Simulation summary

Ni-Au-Cu-Sn compound NiAu2CuSn2 [No. 71], at 16 GPa; vdW-DF; theoretical band gap: 0.0 eV
SrPdH6 (strontium palladium hydride) [No. 166], -2.25% uniaxial strain along [0001]; r2SCAN meta-GGA; lowest optical phonon at the zone centre (negative if imaginary): 89.81 cm⁻¹; mean electronic relative permittivity: 4.935; long-wavelength refractive index (mean over directions): 2.221; birefringence (extraordinary less ordinary index): 0.066
Ta-W-Co-Ru compound TaWCoRu5 [No. 71]; HSE06 hybrid DFT; formation energy: 0.0 eV per atom
CaO [P63/mmc], -0.75% biaxial strain in the (0001) plane; DFT-LDA; theoretical smallest direct gap: 3.409 eV [observed: unstrained CaO (Fm-3m): smallest direct gap = 7.08 eV (assigned to Γ though others put the least direct gap at X, at an unstated temperature)]